Calculated properties

| crystal | functional | result | experimental value |
|---|---|---|---|
| brannerite-type ZnV2O6 | HSE06 hybrid DFT | theoretical E_g 3.82 eV | band gap 2.09 eV (powder, diffuse reflectance) |
| AlN/Al0.5Ga0.5N on AlN(10−10) | HSE06 + spin-orbit coupling | electron barrier from AlN into Al0.5Ga0.5N -0.707 eV; theoretical E_g(AlN) 5.64 eV; theoretical E_g(Al0.5Ga0.5N) 4.47 eV | - |